{"formula": "In2PbI4", "sg": "C2/m", "xc": "MACE-MPA-0 (machine-learned potential)", "V/N [A^3/atom]": 48.3}
{"formula": "SrMoSe4", "sg": "I41/a", "xc": "r²SCAN", "V/N [A^3/atom]": 30.0}
{"formula": "Pb7Ge4Si", "sg": "P3m1", "xc": "r²SCAN", "V/N [A^3/atom]": 33.1}
{"formula": "SrRu2BGe2", "sg": "P4/mmm", "xc": "PET-OMAD-S (machine-learned potential)", "V/N [A^3/atom]": 16.2}
{"formula": "SrYNO", "sg": "P4/mmm", "xc": "SevenNet-0 (machine-learned potential)", "V/N [A^3/atom]": 15.9}
{"formula": "Lu3SnC", "sg": "Pm-3m", "xc": "LAK", "V/N [A^3/atom]": 21.7}
{"formula": "B19 WIr", "sg": "Pmma", "xc": "HSE12+SOC", "V/N [A^3/atom]": 14.7, "measured": "volume = 14.78 Å³/atom (diffraction)"}
{"formula": "ordered WS1.5Te0.25Se0.25", "sg": "Cm", "xc": "PET-MAD-S 1.6+D3(BJ) (machine-learned potential)", "V/N [A^3/atom]": 19.3}
{"formula": "SiSeS", "sg": "P2/m", "xc": "rVV10", "V/N [A^3/atom]": 20.5}
{"formula": "ordered Cd0.25Zn0.75Se0.5Te0.5", "sg": "R3m", "case": "under uniaxial strain of +0.75% in the [11-20] direction", "xc": "Stillinger-Weber (force field)", "V/N [A^3/atom]": 26.7}
{"formula": "Be2Zn3S5", "sg": "R3m", "xc": "PET-MAD-S 1.6 (machine-learned potential)", "V/N [A^3/atom]": 17.5}
{"formula": "Ta4Cr", "sg": "I4/m", "xc": "HSE06", "V/N [A^3/atom]": 16.9}